Simulation summary

Sc6AlGaO in P4/nmm | DFT (LDA) | calculated bandgap 0.00 eV
CdSc4Ir2 in No. 166 | MS2 | calculated bandgap 0.00 eV
Ru4CoAu4 in No. 139 | PBEsol+DMFT | largest long-lived d-shell local moment in the paramagnetic state 1.630 μ_B | maximum equal-time d-shell moment 1.885 μ_B | quasiparticle mass renormalisation 2.260
Pd3Sn in No. 225 | LAK | N(E) within ~0.2 eV of E_F 0.418 states/eV per atom | mean Fermi speed 8.556 10⁵ m/s
MgAu5Ag2 in No. 139 | DFT-PBEsol | lowest zone-center optical phonon frequency (negative if imaginary) 54.91 cm⁻¹
PuIr3B2 in No. 191, +1.6% isotropic strain within the (0001) plane | HSE12s | atomic volume 13.6 Å³/atom
C2H12F6N6Ti in C2/m, at 2 GPa | r2SCAN+D3(BJ) | atomic volume 8.7 Å³/atom
Ta2Nb2VN5 in No. 187, -1.5% isotropic strain within the (0001) plane | PET-OMAD-S (machine-learned potential) | atomic volume 10.0 Å³/atom
K2H4FeS2O10 in No. 2 | DFT-r2SCAN | atomic volume 11.6 Å³/atom
Cu4ScInAl2S4Se4 in No. 5, -2% isotropic strain within the (100) plane | DFT-r2SCAN | m_h* (harmonic average over directions) 0.553 mₑ | elastic strain energy 6.143 meV/atom | average in-plane stress (tensile positive) -2.224 GPa
tetragonal barium titanium oxide in No. 99 | HSE12s | calculated bandgap 3.61 eV; vs measured: band gap = 3.3 eV (tetragonal)
Sc3TiSn2N2 in No. 156, -0.8% isotropic strain within the (0001) plane | PBEsol+DMFT | largest long-lived d-shell local moment in the paramagnetic state 0.150 μ_B | maximum equal-time d-shell moment 1.574 μ_B | quasiparticle mass renormalisation 1.092
TaAg6Sb in P4/mmm | MACE-MPA-0 (machine-learned potential) | C44 28.21 GPa | Poisson's ratio (Hill) 0.385 | polycrystalline P-wave velocity 3.241 km/s | transverse elastic wave velocity in the polycrystal 1.400 km/s | Debye characteristic temperature from elastic data 176.9 K
WNb2Ge2Si4 in No. 12 | MACE-MPA-0 (machine-learned potential) | atomic volume 14.8 Å³/atom
Cu2PbGeS2Se2 in No. 5 | DFT-r2SCAN | electron band mass 1.12 mₑ
Cr2TiW2N5 in No. 156 | DFT-HSE06 | largest local spin magnetic moment μ_spin 2.169 μ_B
Sr2Zn3Al5 in No. 115 | DFT-PBEsol | lowest zone-center optical phonon frequency (negative if imaginary) 70.08 cm⁻¹
Co5In2Ni in No. 160, using the Co5Pd2Ni cell parameters | DFT-r2SCAN | N(E) within ~0.2 eV of E_F 0.677 states/eV per atom | degree of spin polarisation around E_F -53.93 % | largest local spin magnetic moment μ_spin 2.012 μ_B
C5N4 in No. 161, +2% isotropic strain within the (11-20) plane | rev-vdW-DF2 | median optical excitation energy 7.930 eV | elastic strain energy 0.439 meV/atom | average in-plane stress (tensile positive) 0.472 GPa
Ni2Ag3 in I4/mmm | EAM (force field) | Hill shear modulus 34.04 GPa | Young's modulus E in the Hill approximation 92.41 GPa | Poisson's ratio (Hill) 0.357 | polycrystalline P-wave velocity 3.962 km/s | transverse elastic wave velocity in the polycrystal 1.867 km/s | Debye characteristic temperature from elastic data 253.7 K
dry ice (carbon dioxide) | DFT-PBEsol (remark: doubtful) | m_h* (harmonic average over directions) 5.287 mₑ
cubic scandium dodecaboride, at a pressure of 1.5 GPa | DFT-PBEsol | atomic volume 7.7 Å³/atom; vs measured: ScB12 (Fm-3m) at ambient pressure: volume = 7.80 Å³/atom (diffraction)
Sc3GaN4 in P-6m2 | DFT-PBEsol | atomic volume 12.7 Å³/atom
M'-lutetium tantalate, +1.5% isotropic strain within the (010) plane | DFT-r2SCAN | atomic volume 12.1 Å³/atom; vs measured: unstrained LuTaO4 (P2/c): volume = 11.92 Å³/atom (diffraction)
Y3LuS4Te2 in No. 2, 43% unlike-species pairs, P-1 ordering | PET-OMAD-S+D3(BJ) (machine-learned potential) | B_0 47 GPa
RbAgC2 in P42/mmc | DFT-PBEsol | Hill shear modulus 12.49 GPa | Young's modulus E in the Hill approximation 32.43 GPa | C11 163.1 GPa | C12 4.56 GPa | C13 6.30 GPa
MgZn5S6 in C222, -3% uniaxial strain along [001] | DFT-PBEsol | calculated lowest direct band-gap energy E_dir 2.179 eV
HfTi4N in C2/c, +3.6% biaxial strain in the (010) plane | DFT-r2SCAN | lattice parameter a 13.74 Å | cell parameter along the b axis 5.059 Å | lattice constant c 5.891 Å | mass density 6.453 g/cm³ | mean nearest-neighbor separation 2.227 Å | distance from hafnium to the closest atom in its first coordination shell 2.938 Å
Y6Sb5S in C2/m, on the lattice of Y6As5S | r2SCAN-L | calculated bandgap 0.00 eV
CuPt2AgAl4 in No. 65 | DFT-PBEsol | atomic volume 14.4 Å³/atom
Ba3NaMg4 in P4/mmm | PET-MAD-S 1.6 (machine-learned potential) | Hill shear modulus 8.18 GPa | Young's modulus E in the Hill approximation 20.93 GPa | C11 20.25 GPa | C12 13.09 GPa | C13 12.63 GPa | C33 25.60 GPa
C14H8ClNO2 in P212121, at 1.5 GPa | r2SCAN+D3(BJ) | lattice parameter a 6.649 Å | cell parameter along the b axis 6.982 Å | lattice constant c 21.15 Å | mass density 1.743 g/cm³ | mean nearest-neighbor separation 1.183 Å | distance from chlorine to the closest atom in its first coordination shell 1.727 Å; vs measured: C14H8ClNO2 (P212121): a = 6.819, b = 7.706, c = 21.749 Å (294 K, diffraction, on the paper's own axes)